First-principles data

Ta₂HfO₆ [P3̄m1]
functional: DFT (r2SCAN)
near-Fermi-level density of states (DOS, window half-width ≈ 0.2 eV): 0.314 states/eV per atom

PdGe [F-43m]
functional: PET-OMat-S (machine-learned potential)
heat of formation: -0.02 eV per atom

AuCoMn₂ [P4/mmm], [110], [001] shear strain component = +1.8%
functional: CHGNet 0.3.0 (machine-learned potential)
remark: not the ground state
strain energy: 0.492 meV atom⁻¹
shear stress τ: 0.673 GPa

TaBiSe₄ [C2/c]
functional: PET-MAD-S 1.6 (machine-learned potential)
remark: doubtful: it relaxed to a cell whose proportions differ from the given one's by over 8%
G_VRH: 16.12 GPa
Hill Young's modulus EH: 39.95 GPa
energy difference ΔE with respect to the Cmmm phase: -135.4 meV atom⁻¹
Poisson's ratio (Hill): 0.239
longitudinal wave speed cL in a polycrystal: 2.654 km/s
transverse sound velocity vt of the polycrystalline aggregate: 1.554 km/s

NiFeSr₂O₆ [P4/mmm], [001], [100] shear strain component = +3.38%
functional: rSCAN
remark: doubtful
net magnetic moment μ: 0.44 μB per atom
measured: unstrained SrFe0.5Ni0.5O3 (alloy, Pm-3m): saturation moment per atom = 0.36 μB (5 K, SQUID magnetometry)

CaSO₄ [F4̄3m], -1% axial strain in the [111] direction
functional: hybrid DFT (HSE06)
theoretical minimum direct energy gap: 6.567 eV

Hf₂N [P4₂/mnm], (001) in-plane biaxial strain of +3.6%
functional: SevenNet-l3i5 (machine-learned potential)
cell volume per atom: 16.1 Å³/atom

Ni4GeSi3 [P21]
functional: DFT (PBE)
heat of formation: -0.33 eV per atom

Cd₂PI [P3m1], (0001) in-plane biaxial strain of -0.8%
functional: rev-vdW-DF2
lattice strain perpendicular to the (0001) planes: 0.426 %

3R-MoTe2 [R3m]
functional: rev-vdW-DF2
remark: doubtful
mh* (harmonic average over directions): 1.358 mₑ

Nb4CN2 [I4/mmm], -0.75% biaxial strain in the (001) plane
functional: DFT (PBE)
cell volume per atom: 12.1 Å³/atom

Al₂CoRu [P4/mmm], 3 GPa
functional: DFT (r2SCAN)
cell volume per atom: 12.2 Å³/atom

Ta2O5 [Cmmm], +2% uniaxial strain along [010]
functional: PET-OMAD-S (machine-learned potential)
frequency of the lowest Γ-point optical mode (negative values denote imaginary frequencies): 37.96 1/cm

rock salt BaS [Fm3̄m], +2% axial strain in the [110] direction
functional: DFT (PBEsol)
theoretical bandgap energy: 1.95 eV
measured: unstrained BaS (Fm-3m): band gap = 3.88 eV

In5PAs2Sb2 [R3m]
functional: DFT (r2SCAN)
theoretical bandgap energy: 0.00 eV

Sn₃ZnO₄ [P4mm]
functional: PBE0@PBE
theoretical minimum direct energy gap: 2.937 eV

cubic perovskite CaHfO3 [Pm-3m], at 3 GPa
functional: GW (G₀W₀@LDA)
theoretical bandgap energy: 5.68 eV

AgMgP [Pnma], (001) in-plane biaxial strain of +1.5%
functional: CHGNet 0.3.0+D3(BJ) (machine-learned potential)
remark: without LO-TO splitting
highest Γ-point phonon frequency: 305 1/cm

Sc₂Ge₂S₅ [P3̄m1]
functional: rev-vdW-DF2
cell volume per atom: 20.7 Å³/atom

FeBi₂ScO₆ [R3]
functional: PET-OMat-S (machine-learned potential)
remark: not the ground state
elastic modulus C44: 44.61 GPa
Poisson's ratio (Hill): 0.298
longitudinal wave speed cL in a polycrystal: 4.704 km/s
transverse sound velocity vt of the polycrystalline aggregate: 2.524 km/s
elastic Debye temperature θD: 352.8 K

MnFe2Ni [P4mm]
functional: DFT (PBE)
near-Fermi-level density of states (DOS, window half-width ≈ 0.2 eV): 1.262 states/eV per atom
mean Fermi velocity ⟨vF⟩: 2.684 10⁵ m/s
spin polarisation near the Fermi level: 14.89 %
largest on-site spin moment: 2.217 μB
ħω_p (directional average): 5.308 eV
ωp (basal plane): 5.777 eV

ZnCdS₂ [P3m1]
functional: DFT (PBE)
lattice constant a: 4.002 Å
c lattice constant: 6.617 Å
ρ: 4.377 g/cc
average nearest-neighbour interatomic distance: 2.409 Å
shortest Zn nearest-neighbour distance: 2.351 Å
maximum distance from Zn to its first-shell neighbors: 2.420 Å

TiAs [P6₃/mmc]
functional: DFT (PBE)
near-Fermi-level density of states (DOS, window half-width ≈ 0.2 eV): 0.432 states/eV per atom

GaIn₂P₃ [I4̄m2], (110) in-plane biaxial strain of -1%
functional: DFT (PBEsol)
lattice strain perpendicular to the (110) planes: 1.044 %